Computed values

GGA-PBE predicts that wurtzite ZnS(11-20) (P63mc) (7.7 Å thin film) has a surface energy of 0.36 J/m².
PET-OMAD-S+D3(BJ) (machine-learned potential) gives a two-dimensional structure of β-InSe (P63/mmc) (1 monolayer) a cleavage energy of 0.49 J/m².
r2SCAN+rVV10 predicts that rock-salt LiH has a calculated widest gap near the Fermi level of 3.589 eV and a calculated gap between filled and empty levels of 3.589 eV.
GGA-PBE predicts that Cd3Zn2S3Se2 (P1) has a calculated band gap of 1.09 eV.
r²SCAN gives tetragonal WO3 (P4/ncc) a calculated smallest direct gap of 1.540 eV. Experimentally, WO3 (P21/c) has a smallest direct gap of 3.5 eV (direct optical gap, photoelectrochemical).
r²SCAN predicts that the (11-20) surface of Na3YCl6 (R-3) (7.0 Å film) has a calculated smallest direct gap of 5.354 eV.
PBE+D3(BJ) gives a sheet of Ga4TeSe3 (P2/m) (1 layer) a calculated band gap of 1.62 eV.
GGA-PBE predicts that corundum-type In2O3(0001) (7.4 Å thin film) has an ionization energy of 6.59 eV. Experimentally, In2O3 (Ia-3) has an ionisation energy of 8.15 eV.
PET-OMAD-S (machine-learned potential) predicts that a neutral K vacancy in K (Im-3m) (32-atom cell, from the pure elements) has a formation energy of 0.28 eV. As measured, K (bcc, Im-3m) has a vacancy formation energy of 0.34 eV.
GGA-PBEsol predicts that the (11-20) surface of Li5Mg (P-6m2) (9.2 Å film) has a work function of 3.00 eV.
HSE06@PBE predicts that monoclinic ZnWO4(001) (10.0 Å thin film) has an ionization energy of 9.01 eV.
GGA-PBE predicts that the neutral Cd_Hg defect in CdHgSSe (R3m) (28-atom supercell) has a mean outward shift of the defect site's first shell of neighbours of -0.022 Å and a largest shift of a host atom of 0.024 Å.
revPBE+U gives Mg4ZnO5(100) (C2/m) (4.3 Å thin film) (remark: doubtful: it includes the strain energy of another functional's geometry) a surface energy of 2.89 J/m².
GGA-PBEsol gives NaAgSc2Te2Se2 (P4/mmm) a calculated band gap of 0.00 eV.
GGA-PBEsol predicts that RuCoSi2(110) (P4/mmm) (8.1 Å thin film) has a surface energy of 1.40 J/m².
GGA-PBE gives Al3Ga2AsSb4 (Cm) a calculated band gap of 0.58 eV.
GGA-PBE gives TaNbMoWSe8 (Pmm2) a calculated band gap of 0.00 eV.
GGA-PBE gives MnFeNi2(100) (I-4m2) (3.6 Å thin film) a work function of 4.06 eV.
GGA-PBE gives In4PAs3 (Pmm2) (remark: doubtful) an elastic Debye temperature of 227.5 K.
PBE+D3(BJ) gives Ge3Si (P63mc) a calculated band gap of 0.28 eV.
WC gives InGa3Al2As6 (Cm) a volume of 24.0 Å³ per atom.
CHGNet 0.3.0 (machine-learned potential) gives RuO2 (P42/mnm) a volume of 10.8 Å³ per atom. As measured, it has a volume of 10.46 Å³/atom (diffraction).
PW91 gives hcp Zn (P63/mmc) a density of states within about 0.4 eV of the Fermi level of 0.245 states/eV per atom.
WC gives Ti5CN4 (C2/m) a density of states within about 0.4 eV of the Fermi level of 0.355 states/eV per atom.
GGA-PBE predicts that MgCdZn2O4 (Cm) has a lowest optical phonon at the zone centre (negative if imaginary) of 67.84 cm⁻¹.
GGA-PBEsol predicts that scheelite HfGeO4(001) (5.3 Å thin film) has an electron affinity of 4.08 eV.
GGA-PBE predicts that the (11-20) surface of AlBAs2 (R3m) (9.3 Å film) has an ionization energy of 4.92 eV.
RPBE predicts that a (100)-oriented film of TiNiSi2 (film thickness ~8 Å, plane indexed on the ordered lattice, Nb replacing the outermost Ti atoms) has a density of states within about 0.2 eV of the Fermi level of 0.521 states/eV per atom.
vdW-DF-C09 gives TiWO5(100) (Pmn21) (9.5 Å thin film) a calculated smallest direct gap of 1.534 eV.
GGA-PBE predicts that Rh2GeSi (Pmn21) has a volume of 14.8 Å³ per atom.
GGA-PBE predicts that CrF2 (P21/c) has a magnetic moment of 1.33 μB per atom.
GGA-PBE gives the (0001) surface of hcp Mg (P63/mmc) (7.7 Å film) (remark: doubtful: it includes the strain energy of another functional's geometry) a surface energy of 0.54 J/m². In the lab, Mg (P63/mmc) shows a mean surface energy of 0.79 J/m².